Benchmark for Np(SeO3)2 (P21/c)

Volume. Calculations give 14.8 Å³/atom with r2SCAN+U and 14.77 Å³/atom with DFT-r2SCAN. In the lab it is 14.45 Å³/atom (296 K, diffraction).